ilmenite MgO3Ti by HSE06 => a-axis lattice constant 5.043 Å, lattice constant c 13.871 Å; vs observed: a = 5.054, c = 13.898 Å (ilmenite, ceramic, hexagonal setting, X-ray diffraction)
orthorhombic PdS2 in Pbca, on the r2SCAN structure by an optimally tuned hybrid with spin-orbit coupling => calculated band gap E_g 1.12 eV; vs observed: band gap = 0.7 eV
GdPd in Cmcm by HSE06+D3 => ΔH_f -0.93 eV atom⁻¹; vs observed: formation enthalpy = -165 kJ/mol (298 K, high temperature calorimetry)
celestite (O4SSr), on the r2SCAN structure by HSE06 (remark: on the structure from r²SCAN, of the electrons alone, at long wavelengths) => index of refraction 1.62, birefringence magnitude 0.0105; vs observed: refractive index = 1.622 (celestine), size of the birefringence = 0.009 (celestine, at 589 nm, gamma minus alpha)
Al4BaSe7 in Pc by LDA => a-axis lattice constant 7.547 Å, unit-cell edge length b 6.422 Å, lattice constant c 14.439 Å, angle β between lattice vectors a and c 121.33 degrees
Br9Cs3Sb2 in P-3m1, on the r2SCAN+rVV10 structure by B3LYP => calculated band gap E_g 2.85 eV; vs observed: optical gap = 2.31 eV (layered vacancy-ordered perovskite, powder, UV-vis reflectance)
Fe2BP3O12 in P63/m by r2SCAN => spin magnetic moment of Fe 3.92 Bohr magnetons
NaClO3 in P213 by rVV10 => orientation-averaged shear modulus G 16.5 GPa, isotropic Young's modulus 42.4 GPa, effective isotropic Poisson ratio 0.288, elastic constant C11 63.0 GPa, elastic constant C12 18.6 GPa, elastic constant C13 18.6 GPa; vs observed: shear modulus = 13.56 GPa (cubic, 298 K, Hill average of single-crystal constants, resonance), Poisson's ratio = 0.277 (cubic, 298 K, Hill average of single-crystal constants, resonance), C11 = 49.9 GPa (single crystal, 293 K, ultrasonic), C12 = 13.9 GPa (at 298 K, by ultrasonic pulse superposition, on a single crystal)
calcite-type BFeO3, on the r2SCAN+U structure by r²SCANh => calculated minimum vertical gap between the valence and conduction bands 3.11 eV
Br2Hg3Se2 in C2/m by HSE06 => a-axis lattice constant 18.103 Å, unit-cell edge length b 9.845 Å, lattice constant c 9.981 Å, angle β between lattice vectors a and c 90.85 degrees; vs observed: a = 17.529, b = 9.408, c = 9.775 Å (on the paper's own axes)
cubic Laves phase LaPt2 by PBE => ΔH_f -1.07 eV atom⁻¹
B2Bi2O7Zn in Pba2 by r²SCAN+D3 => a-axis lattice constant 10.789 Å, unit-cell edge length b 10.947 Å, lattice constant c 4.892 Å; vs observed: a = 10.823, b = 11.016, c = 4.884 Å (293 K, diffraction, on the paper's own axes)
Al3CeNi2 in P6/mmm by revTPSS => cell volume per atom 15.8 Å3/atom
Cl4CuRb2 in Cmce by vdW-DF-cx, Reuss's bound, as under hydrostatic pressure => incompressibility 15 GPa
Be in P63/mmc by r²SCANh => elastic constant C33 409 GPa, elastic constant C44 180 GPa, elastic constant C66 142 GPa; vs observed: C33 = 336 GPa (hexagonal, single crystal, 298 K, adiabatic), C44 = 162.5 GPa (hcp, single crystal), C66 = 132.8 GPa (hcp, 300 K)
Bi6Cu3S10I in Pnma by r²SCANh => calculated band gap E_g 1.34 eV
rock-salt SrTe in Fm-3m by MS2 => incompressibility 35 GPa; vs observed: bulk modulus = 40 GPa
Al2CuO4 spinel by PBE0 => calculated minimum vertical gap between the valence and conduction bands 3.65 eV
Cs2KMnF6 in Fm-3m by r²SCAN+U, Reuss's bound at 300 K => incompressibility 34 GPa
O8Te3Zr in Ia-3 by HSEsol => calculated minimum vertical gap between the valence and conduction bands 5.15 eV
Li2GeO3 in Cmc21 by PBE+D3 => electronic contribution to the dielectric constant 3.06
Fe2LuO4 in R-3m by BEEF-vdW (remark: in its own antiferromagnetic order) => total magnetic moment per atom 0.00 μB per atom; vs observed: net moment = 0.414 μB/atom (a saturated moment, from the magnetisation)
cubic BaF2 by r2SCAN => static k value 7.7; vs observed: static permittivity = 7.33 (fluorite)
CsSbSe2 in P2_1/c, on the r2SCAN+rVV10 structure by HLE17 => calculated minimum vertical gap between the valence and conduction bands 1.77 eV
face-centered cubic Rh by AM05 => incompressibility 299 GPa; vs observed: bulk modulus = 266.5 GPa (300 K)
rock-salt MgS by PBEsol => orientation-averaged shear modulus G 54.8 GPa, isotropic Young's modulus 133 GPa, effective isotropic Poisson ratio 0.216, elastic constant C11 153 GPa, elastic constant C12 40.9 GPa, elastic constant C13 40.9 GPa
chalcopyrite As2CdSn by r2SCAN => a-axis lattice constant 6.142 Å, lattice constant c 12.030 Å; vs observed: a = 6.092 Å (chalcopyrite, X-ray diffraction)
ZnAs2 in P21/c by r²SCAN-L => calculated band gap E_g 0.41 eV; vs observed: band gap = 0.92 eV
WB4 in P63/mmc by optB88-vdW => elastic constant C33 948 GPa, elastic constant C44 135 GPa, elastic constant C66 213 GPa
YGa2 in P6/mmm by revPBE => cell volume per atom 21.6 Å3/atom; vs observed: volume = 21.05 Å³/atom (diffraction)
HfMo2 in Fd-3m by vdW-DF2 => a-axis lattice constant 7.710 Å; vs observed: a = 7.55 Å (diffraction)
CrCs2O4 in Pnma by revPBE+D3 => ΔH_f -2.01 eV atom⁻¹; vs observed: formation enthalpy = -341.57 kcal/mol, or -2.116 eV/atom (298 K)